Simulation summary

Task: estimate the DFT (PBEsol) result for ScYSrTe4 (space group P2/m) (+1.6% biaxial strain in the (001) plane) (remark: without LO-TO splitting).
Answer: highest optical phonon frequency at Γ 215 1/cm

Q: What does DFT (PBEsol) give for NbCrSr2O6 (space group C2/m) (remark: not the ground state; without LO-TO splitting)?
A: The highest optical phonon frequency at Γ is 803 1/cm.

Task: estimate the PET-MAD-S 1.6 (machine-learned potential) result for CdRbAs (space group P4/nmm) (remark: without LO-TO splitting).
Answer: highest optical phonon frequency at Γ 169 1/cm

Q: What does DFT (PBEsol) give for In4CuSb4S (space group R3m) (on the lattice of CdIn4Sb4S) (remark: without LO-TO splitting)?
A: The highest optical phonon frequency at Γ is 288 1/cm.

Task: estimate the DFT (PBEsol) result for SnB2TiS6 (space group R-3) (remark: without LO-TO splitting).
Answer: highest optical phonon frequency at Γ 814 1/cm

Task: estimate the hybrid DFT (HSE06) result for Pb5SrS6 (space group C2/m) (at 1.5 GPa) (remark: without LO-TO splitting).
Answer: highest optical phonon frequency at Γ 246 1/cm

Task: estimate the PET-OMAD-S (machine-learned potential) result for Cd3BeS2Te2 (space group Fmm2) (remark: without LO-TO splitting).
Answer: highest optical phonon frequency at Γ 496 1/cm

Task: estimate the r2SCAN+D3(BJ) result for AuH4WNS4 (space group I-4) (remark: without LO-TO splitting).
Answer: highest optical phonon frequency at Γ 3380 1/cm

Q: What does EAM (force field) give for AlCu2Ni (space group P4/mmm) (remark: without LO-TO splitting)?
A: The highest optical phonon frequency at Γ is 301 1/cm.

Task: estimate the rVV10 result for β-gallium monoselenide (+0.75% uniaxial strain along [1-100]) (remark: without LO-TO splitting).
Answer: highest optical phonon frequency at Γ 287 1/cm
In the lab, unstrained GaSe (hexagonal layered (beta), P63/mmc) shows a highest zone-centre phonon of 306.4 cm⁻¹ (single crystal, Raman scattering).

Task: estimate the BEEF-vdW result for ScRh2Cu (space group P4/mmm) (remark: without LO-TO splitting).
Answer: highest optical phonon frequency at Γ 232 1/cm

Task: estimate the PET-OMAD-S (machine-learned potential) result for GaTa3C2 (space group P63/mmc) (remark: without LO-TO splitting).
Answer: highest optical phonon frequency at Γ 654 1/cm

Q: What does DFT (PBEsol) give for Zr2GeC (space group R3m) (remark: without LO-TO splitting)?
A: The highest optical phonon frequency at Γ is 577 1/cm.

Q: What does HISS give for Pd7V (space group I4/mmm) (remark: without LO-TO splitting)?
A: The highest optical phonon frequency at Γ is 244 1/cm.

Q: What does DFT (PBEsol) give for HgTe (space group F-43m) (remark: without LO-TO splitting)?
A: The highest optical phonon frequency at Γ is 109 1/cm.
Measurements on HgTe (zinc blende, F-43m) find a highest zone-centre phonon of 116 cm⁻¹ (film, 1.5 K, resonant Raman scattering).

Q: What does SevenNet-0 (machine-learned potential) give for AlCa2F8 (space group C2/m) (+4.5% shear strain between [100] and [010]) (remark: without LO-TO splitting)?
A: The highest optical phonon frequency at Γ is 544 1/cm.

Q: What does DFT (PBEsol) give for VNbO5 (space group P4/nmm) (at 6 GPa) (remark: without LO-TO splitting)?
A: The highest optical phonon frequency at Γ is 1006 1/cm.

Task: estimate the PET-OMat-S (machine-learned potential) result for ScAuO2 (space group R-3m) (remark: without LO-TO splitting).
Answer: highest optical phonon frequency at Γ 633 1/cm

Task: estimate the PET-OMAD-S (machine-learned potential) result for Al3NP2 (space group Imm2) (remark: without LO-TO splitting).
Answer: highest optical phonon frequency at Γ 649 1/cm

Task: estimate the PET-OMat-S (machine-learned potential) result for LiNaSe (space group F-43m) (remark: without LO-TO splitting).
Answer: highest optical phonon frequency at Γ 232 1/cm

Q: What does DFT (PBEsol) give for PtNb7 (space group I4/mmm) (on the lattice of V7Pt) (remark: without LO-TO splitting)?
A: The highest optical phonon frequency at Γ is 355 1/cm.

Task: estimate the DFT (PBEsol) result for CaCs2H4 (space group I4/mmm) (remark: without LO-TO splitting).
Answer: highest optical phonon frequency at Γ 1067 1/cm

Task: estimate the PET-OMat-S (machine-learned potential) result for SnAlCu (space group F-43m) (remark: without LO-TO splitting).
Answer: highest optical phonon frequency at Γ 203 1/cm

Task: estimate the DFT (r2SCAN) result for In7P4Sb3 (space group R3m) (remark: without LO-TO splitting).
Answer: highest optical phonon frequency at Γ 315 1/cm

Q: What does r2SCAN+D3(BJ) give for ZrAg2Cl6 (space group R-3) (-2% biaxial strain in the (0001) plane) (remark: without LO-TO splitting)?
A: The highest optical phonon frequency at Γ is 330 1/cm.

Task: estimate the DFT (PBEsol) result for Ti5Ta2 (space group I4/mmm) (remark: without LO-TO splitting).
Answer: highest optical phonon frequency at Γ 245 1/cm

Task: estimate the hybrid DFT (HSE06) result for CaBaS2 (space group R-3m) (remark: without LO-TO splitting).
Answer: highest optical phonon frequency at Γ 249 1/cm

Q: What does DFT (r2SCAN) give for PdNb2Si2 (space group Immm) (remark: without LO-TO splitting)?
A: The highest optical phonon frequency at Γ is 488 1/cm.

Q: What does DFT (r2SCAN) give for anhydrous copper nitroprusside (CuFeC5N6O) (+2.4% biaxial strain in the (001) plane) (remark: without LO-TO splitting)?
A: The highest optical phonon frequency at Γ is 2249 1/cm.

Q: What does DFT (PBEsol) give for GaMoNbTi (space group P4mm) (remark: without LO-TO splitting)?
A: The highest optical phonon frequency at Γ is 276 1/cm.

Task: estimate the hybrid DFT (HSE06) result for Al4CuAg (space group P4/mcc) (remark: without LO-TO splitting).
Answer: highest optical phonon frequency at Γ 299 1/cm

Q: What does DFT (PBEsol) give for silver lanthanum double molybdate (space group I-4) (at 5 GPa) (remark: without LO-TO splitting)?
A: The highest optical phonon frequency at Γ is 879 1/cm.